Ta2VN3 in P-62m, hexagonal | DFT-r2SCAN | maximum atomic magnetic moment μ_max 0.47 μB | μ0M 0.00 T | Fermi-level spin polarization magnitude 0.00 % | lowest energy among non-FM spin configurations, referenced to FM -12.4 meV per magnetic atom
Mg22Ti6O27 in P-1 | DFT-r2SCAN | maximum atomic magnetic moment μ_max 0.38 μB | μ0M 0.00 T | lowest energy among non-FM spin configurations, referenced to FM -11 meV per magnetic atom
FeNi9Ga2 in P-3m1, trigonal | DFT-r2SCAN | maximum atomic magnetic moment μ_max 3.21 μB | μ0M 0.65 T | Fermi-level spin polarization magnitude 48 % | lowest energy among non-FM spin configurations, referenced to FM 22 meV per magnetic atom
9R-barium ruthenate | DFT-r2SCAN (remark: the magnetic order is undecided) | maximum atomic magnetic moment μ_max 0.87 μB | μ0M 0.11 T | Fermi-level spin polarization magnitude 93 %; vs experimental value: BaRuO3 (3C cubic perovskite, Pm-3m): saturation moment per atom 0.16 μB
ThMn7Pt24 in Amm2, orthorhombic | DFT-r2SCAN (remark: the magnetic order is undecided) | maximum atomic magnetic moment μ_max 4.16 μB | μ0M 0.55 T | Fermi-level spin polarization magnitude 1 % | lowest energy among non-FM spin configurations, referenced to FM -3 meV per magnetic atom
CsNi12CuZn9As2 in P4/mmm, tetragonal | DFT-r2SCAN (remark: the magnetic order is undecided) | maximum atomic magnetic moment μ_max 0.14 μB | μ0M 0.02 T | Fermi-level spin polarization magnitude 9 % | lowest energy among non-FM spin configurations, referenced to FM -0.2 meV per magnetic atom
FeCoB8 in Fdd2, orthorhombic | DFT-r2SCAN | maximum atomic magnetic moment μ_max 0.75 μB | μ0M 0.25 T | Fermi-level spin polarization magnitude 41 % | lowest energy among non-FM spin configurations, referenced to FM 19.3 meV per magnetic atom
Pr4Ni25 in P63/mmc, hexagonal | DFT-r2SCAN (remark: 4f moments left out; the magnetic order is undecided) | maximum atomic magnetic moment μ_max 0.68 μB | μ0M 0.32 T | Fermi-level spin polarization magnitude 58 %
CsSc6Te8 in P-3, trigonal | DFT-r2SCAN | maximum atomic magnetic moment μ_max 0.24 μB | μ0M 0.05 T | Fermi-level spin polarization magnitude 76 % | lowest energy among non-FM spin configurations, referenced to FM 15 meV per magnetic atom
Al4Mo2O9 in P-3c1, trigonal | r²SCAN+U | maximum atomic magnetic moment μ_max 1.65 μB | lowest energy among non-FM spin configurations, referenced to FM -193 meV per magnetic atom
Sc4Hf3ZrFe16 in R3m, rhombohedral | DFT-r2SCAN | maximum atomic magnetic moment μ_max 2.49 μB | μ0M 0.94 T | Fermi-level spin polarization magnitude 6 % | lowest energy among non-FM spin configurations, referenced to FM 166 meV per magnetic atom
Hf3AuGa in Pmn21, orthorhombic | DFT-r2SCAN | maximum atomic magnetic moment μ_max 0.04 μB | μ0M 0.02 T | Fermi-level spin polarization magnitude 5 %
FeNi7N in Pmma, orthorhombic | DFT-r2SCAN (remark: the magnetic order is undecided) | maximum atomic magnetic moment μ_max 3.27 μB | μ0M 0.00 T | Fermi-level spin polarization magnitude 0.00 % | lowest energy among non-FM spin configurations, referenced to FM -2 meV per magnetic atom
KAg23Ni7AuF48 in P-1, triclinic | r²SCAN+U (remark: the magnetic order is undecided) | maximum atomic magnetic moment μ_max 1.73 μB | μ0M 0.05 T
MnIn23As8Se23Br in Cm, monoclinic | r²SCAN+rVV10 | maximum atomic magnetic moment μ_max 4.29 μB | μ0M 0.00 T | lowest energy among non-FM spin configurations, referenced to FM -1 meV per magnetic atom
Ti3AgAu2Al3 in Cmcm | DFT-r2SCAN (remark: the magnetic order is undecided) | maximum atomic magnetic moment μ_max 0.81 μB | μ0M 0.00 T | Fermi-level spin polarization magnitude 0.00 % | lowest energy among non-FM spin configurations, referenced to FM -12.6 meV per magnetic atom
Mn23V2O50 in C2/m, monoclinic | r²SCAN+U+rVV10 | maximum atomic magnetic moment μ_max 2.71 μB | μ0M 1.05 T | lowest energy among non-FM spin configurations, referenced to FM 1 meV per magnetic atom
Ni7O8 in Fm-3m | r²SCAN+U | maximum atomic magnetic moment μ_max 1.66 μB | μ0M 0.00 T | lowest energy among non-FM spin configurations, referenced to FM -107 meV per magnetic atom
Co12Ni9Te4 in Cmcm, orthorhombic | DFT-r2SCAN | maximum atomic magnetic moment μ_max 2.09 μB | μ0M 0.89 T | Fermi-level spin polarization magnitude 33 % | lowest energy among non-FM spin configurations, referenced to FM 15 meV per magnetic atom
Ni7PtGa16S32 in C2/m | r²SCAN+U+rVV10 | maximum atomic magnetic moment μ_max 1.53 μB | μ0M 0.00 T | lowest energy among non-FM spin configurations, referenced to FM -7 meV per magnetic atom
Ca3FeScSi3O12 in Ia-3 | r²SCAN+U | maximum atomic magnetic moment μ_max 4.08 μB | μ0M 0.00 T | lowest energy among non-FM spin configurations, referenced to FM -4 meV per magnetic atom
CaMg2Ni9 in R-3m, rhombohedral | DFT-r2SCAN | maximum atomic magnetic moment μ_max 0.55 μB | μ0M 0.29 T | Fermi-level spin polarization magnitude 49 % | lowest energy among non-FM spin configurations, referenced to FM 18 meV per magnetic atom
Li2FeCr3O8 in C2/m, monoclinic | DFT-r2SCAN (remark: the magnetic order is undecided) | maximum atomic magnetic moment μ_max 3.18 μB | μ0M 0.51 T | Fermi-level spin polarization magnitude 62 %
MnCoPdSn in F-43m, cubic | DFT-r2SCAN | maximum atomic magnetic moment μ_max 3.98 μB | μ0M 1.13 T | Fermi-level spin polarization magnitude 28 % | lowest energy among non-FM spin configurations, referenced to FM 106 meV per magnetic atom
ytterbium tetraboride in P4/mbm, tetragonal | DFT-r2SCAN (remark: the magnetic order is undecided) | maximum atomic magnetic moment μ_max 0.26 μB | μ0M 0.00 T | Fermi-level spin polarization magnitude 0.00 % | lowest energy among non-FM spin configurations, referenced to FM -2 meV per magnetic atom
CsTiNbVW8Si22N44 in Pm, monoclinic | DFT-r2SCAN | maximum atomic magnetic moment μ_max 0.38 μB | μ0M 0.00 T | lowest energy among non-FM spin configurations, referenced to FM -15.8 meV per magnetic atom
TiMnSb in P4/nmm, tetragonal | DFT-r2SCAN | maximum atomic magnetic moment μ_max 4.10 μB | μ0M 0.00 T | Fermi-level spin polarization magnitude 0.00 % | lowest energy among non-FM spin configurations, referenced to FM -61 meV per magnetic atom
GdBiO3 in P21/m | DFT-r2SCAN | maximum atomic magnetic moment μ_max 6.85 μB | μ0M 0.00 T | lowest energy among non-FM spin configurations, referenced to FM -3 meV per magnetic atom
Sr8CuSn7O24 in P-1, triclinic | r²SCANh | maximum atomic magnetic moment μ_max 0.58 μB | μ0M 0.00 T | lowest energy among non-FM spin configurations, referenced to FM -5 meV per magnetic atom
Ba4Ni21Ga11 in Pmm2 | DFT-r2SCAN (remark: the magnetic order is undecided) | maximum atomic magnetic moment μ_max 0.73 μB | μ0M 0.04 T | Fermi-level spin polarization magnitude 12 % | lowest energy among non-FM spin configurations, referenced to FM -2 meV per magnetic atom
Ba4Cu5Ag in C2/m, monoclinic | DFT-r2SCAN (remark: the magnetic order is undecided) | maximum atomic magnetic moment μ_max 0.02 μB | μ0M 0.01 T | Fermi-level spin polarization magnitude 15 %
LiCr2N3 in P-3m1, trigonal | DFT-r2SCAN (remark: the magnetic order is undecided) | maximum atomic magnetic moment μ_max 1.89 μB | μ0M 0.00 T | Fermi-level spin polarization magnitude 0.00 % | lowest energy among non-FM spin configurations, referenced to FM -1 meV per magnetic atom